With r2SCAN+rVV10, we obtain for FeOCl·2H$_2$O [No. 13] a calculated minimum direct band gap of 1.97 eV.
Calculations on ThCoNi$_4$ [No. 166] with r²SCAN yield a formation energy per atom of -0.30 eV/atom.
With r2SCANh, we obtain for LiCaBi [No. 216] a formation energy per atom of -0.90 eV/atom.
Calculations on ThSiO$_4$ [No. 141] with r²SCAN yield an atomic volume of 13.5 A^3/atom. Experimentally, it has a volume of 13.45 Å³/atom (diffraction).
Calculations on PI$_3$ [No. 173] with HSE06+D3 yield a calculated band gap E$_g$ of 2.70 eV.
With r²SCAN, we obtain for Fe$_9$Co$_4$Si$_3$ [No. 166] a mass density of 7.72 g/cm^3, a signed distance to the hull of all other phases (positive above) of 6 meV atom⁻¹, an E$_{coh}$ of 4.96 eV/atom and a total DOS at the Fermi energy of 0.33 per eV per atom.
Calculations on GdO(OH) [No. 11] with GGA-PBE yield an atomic volume of 11.9 A^3/atom.
With HSE, we obtain for Pb$_2$As$_2$O$_7$ [No. 5] a calculated band gap E$_g$ of 3.59 eV.
With GGA-PBE, we obtain for UAu$_2$Be$_2$ [No. 69] a mass density of 12.73 g/cm^3, a signed distance to the hull of all other phases (positive above) of 105 meV atom⁻¹, an E$_{coh}$ of 4.08 eV/atom and a total DOS at the Fermi energy of 1.11 per eV per atom.
Calculations on AgAu$_3$ [No. 59] with r²SCAN yield an atomic volume of 17.5 A^3/atom.
Calculations on Cd2AsCl2 [P21/c] with r²SCAN yield a magnetic moment of 0.00 μ_B/atom.
With r²SCAN, we obtain for LuVB4 (lutetium vanadium boride) [Cmmm, orthorhombic] a G of 210.1 GPa and a Young's modulus E of 479 GPa.
Calculations on AlCl3 [C2/m] with r2SCAN+D4 yield a magnetic moment of 0.00 μ_B/atom.
Calculations on Au$_2$PbP$_2$ [No. 63] with r²SCAN yield an atomic volume of 21.1 A^3/atom. Experiment gives it a volume of 20.64 Å³/atom (diffraction).
Calculations on Mg$_2$BeSe$_3$ [No. 36] with r2SCAN+rVV10 yield a magnetic moment of 0.00 μ_B/atom.
Calculations on Pb$_2$MgF$_6$ [No. 139] with HSE yield a formation energy per atom of -2.80 eV/atom.
Calculations on LiPt [P213] with GGA-PBE yield an atomic volume of 13.6 A^3/atom. Measurements on LiPt (P-6m2) find a volume of 13.62 Å³/atom (diffraction).
With GGA-PBE, we obtain for NiBeSi [No. 216] a mass density of 4.41 g/cm^3, a signed distance to the hull of all other phases (positive above) of 114 meV atom⁻¹, an E$_{coh}$ of 4.61 eV/atom and a total DOS at the Fermi energy of 0.41 per eV per atom.
Calculations on SrBeF$_4$ [No. 88] with r²SCAN yield a formation energy per atom of -3.91 eV/atom.
With r²SCAN, we obtain for TlOF [No. 62] a calculated band gap E$_g$ of 0.83 eV.
With r2SCAN+U, we obtain for NaSrCrF$_6$ [No. 14] a mass density of 3.72 g/cm^3 and a signed distance to the hull of all other phases (positive above) of -1 meV atom⁻¹.
With r2SCAN+rVV10, we obtain for PdF$_4$ [No. 65] a magnetic moment of 0.00 μ_B/atom.
With r2SCAN+U, we obtain for Zn$_2$V$_3$F$_{13}$ [No. 166] (remark: the magnetic order is undecided) a magnetic moment of 0.33 μ_B/atom.
Calculations on cotunnite (PbCl2) [Pnma] with HSE yield a calculated band gap E$_g$ of 4.81 eV. As measured, it has a band gap of 4.86 eV (probably a direct gap, at an unstated temperature, from optical spectra, on microcrystals embedded in NaCl).